First-principles data

At the revPBE level, half-Heusler YNiBi (under biaxial strain of +3% in the (001) plane) (remark: doubtful: so small a gap may close between the k-points) shows a theoretical band gap Eg of 0.04 eV.

According to HSE06@PBE, trigonal Ga2PAs in #156 (under biaxial strain of +1.6% in the (0001) plane) has a theoretical band gap Eg of 1.34 eV. As measured, unstrained Ga2PAs (alloy, F-43m) has a band gap of 2.0 eV (300 K).